At the AM05 level, a (100) slab of CaBa2B2O6 (No. 12) (film 4.2 angstroms in thickness) shows an electron affinity of 0.41 eV. At the revPBE level, a (100) slab of GeSiN2O (No. 4) (film 14.5 angstroms in thickness) shows an electron affinity of 3.64 eV. According to AM05, a (100) slab of ZrO2 (No. 29) (film 5.3 angstroms in thickness) has an electron affinity of 3.30 eV. As measured, ZrO2 (phase not stated) has an electron affinity of 2.5 eV. According to HSE06+D3(BJ), a (100) slab of ordered Sn0.5Si0.5O2 (No. 31) (film 6.0 angstroms in thickness) (remark: doubtful: the cells may differ in a second way, such as a distortion that only some of them made, so their differences needn't come from the stated change) has an electron affinity of 5.95 eV. At the HSE03 level, a (11-20) slab of HgCdSSe (No. 160) (film 4.2 angstroms in thickness) shows an electron affinity of 3.81 eV. According to HSE06 hybrid DFT, the (11-20) surface of HgZnSeTe (R3m) (4.3 Å film) has an electron affinity of 3.44 eV. According to PBEsol+D3, a (11-20) slab of Hg2Cd3S4Se (No. 160) (film 8.5 angstroms in thickness) has an electron affinity of 4.33 eV. At the DFT-LDA level, a (110) film of ordered K0.5Na0.5H (thickness ≈ 10 Å, indexed as {100} in the underlying cubic cell, Rb substituted for the outermost K) shows an electron affinity of 0.96 eV. According to DFT (PBEsol), a (10-10) slab of hexagonal CdSe (film 7.5 angstroms in thickness) has an electron affinity of 4.38 eV. Experimentally, CdSe (hexagonal, P63mc) has an electron affinity of 4.95 eV. At the PBE+D3(BJ) level, a sheet of WSSe (No. 160) (2 monolayers) (remark: doubtful) shows an electron affinity of 3.27 eV. According to DFT (PBE), a (11-20) slab of CuPt-ordered In0.5Ga0.5Sb (film 8.9 angstroms in thickness) has an electron affinity of 3.70 eV. At the revPBE+D3 level, a (110) slab of zinc-blende CdTe (No. 216) (film 9.1 angstroms in thickness) shows an electron affinity of 3.45 eV. In the lab, CdTe (F-43m) shows an electron affinity of 4.28 eV. According to HSE06 hybrid DFT, a sheet of Bi2Te2Se (R-3m) (2 layers) has an electron affinity of 4.52 eV. At the r2SCAN meta-GGA level, a (11-20) slab of Hg2MgSTe2 (No. 156) (film 4.5 angstroms in thickness) shows an electron affinity of 3.68 eV. At the HSE06@PBE level, a (11-20) slab of ordered GaP0.5As0.5 (No. 156) (film 5.9 angstroms in thickness) shows an electron affinity of 4.31 eV. At the DFT (PBEsol) level, a (11-20) slab of BeGeAs2 (No. 160) (film 9.7 angstroms in thickness) shows an electron affinity of 4.84 eV. According to HSE06@PBE, the (010) surface of GaAlNP (Cm) (5.2 Å film) has an electron affinity of 3.60 eV. At the r2SCAN+D4 level, a (110) slab of rock-salt RbBr (film 12.4 angstroms in thickness) shows an electron affinity of 1.26 eV. According to WC, a (001) slab of B1 KF (film 16.0 angstroms in thickness) has an electron affinity of 0.68 eV. At the DFT-LDA level, a sheet of ScGe2SbSe5 (No. 156) (1L) (remark: doubtful) shows an electron affinity of 5.66 eV. At the HSE06@PBE level, a (110) film of BeSnP2 (about 10 Å thick (on the ordered crystal's own axes)) shows an electron affinity of 4.56 eV. At the DFT-LDA level, a (11-20) slab of ferroelectric TaLiO3 (No. 161) (film 10.4 angstroms in thickness) shows an electron affinity of 3.67 eV. At the DFT (PBEsol) level, a (100) slab of ordered K0.6Na0.4Cl (No. 71) (film 6.2 angstroms in thickness) shows an electron affinity of 1.69 eV. At the DFT (PBE) level, a (001) slab of LuN (No. 225) (film 4.7 angstroms in thickness) shows an electron affinity of 2.23 eV.